Heusler MnCo<sub>2</sub>Sb | DFT (r2SCAN) | bulk modulus: 182 GPa
ScCoPd [Imma] | MACE-MPA-0 (machine-learned potential) | bulk modulus: 115 GPa
K2CdZnAs2 [P-6m2] | DFT-PBEsol | bulk modulus: 31 GPa
Rb2InGaSe4 [I-42m] | AM05 | bulk modulus: 20 GPa
GaAlPSb [R3m] | PET-OMat-S (machine-learned potential) | bulk modulus: 58 GPa
cubic LaH<sub>2</sub> | optB88-vdW | bulk modulus: 70 GPa [measured: bulk modulus = 66.7 GPa (at room temperature, by high-pressure x-ray diffraction)]
RbMgHBr2 [Pmmm] | MACE-MPA-0 (machine-learned potential) | bulk modulus: 25 GPa
Fe<sub>2</sub>CoNiB<sub>4</sub> [Pm] | PET-OMat-S (machine-learned potential) | bulk modulus: 267 GPa
W<sub>3</sub>Mo<sub>5</sub> [P2/m] | EAM (force field) | bulk modulus: 300 GPa
CoNiSn<sub>2</sub> [P4/mmm] | PET-OMat-S (machine-learned potential) | bulk modulus: 105 GPa
Ag<sub>2</sub>MgGeS<sub>4</sub> [Ama2] | MACE-MPA-0+D3(BJ) (machine-learned potential) | bulk modulus: 59 GPa
zinc blende SnC | DFT (r2SCAN) | bulk modulus: 136 GPa
Ga<sub>8</sub>P<sub>3</sub>NAs<sub>4</sub> [R3m] | MACE-MPA-0 (machine-learned potential) | bulk modulus: 74 GPa
B20 OsSi | DFT-PBE | bulk modulus: 212 GPa
ZnSnF<sub>6</sub> [Pm] | PBE+D3(BJ) | bulk modulus: 54 GPa
Pb<sub>2</sub>ScVO<sub>6</sub> [Amm2] | DFT-PBEsol | bulk modulus: 84 GPa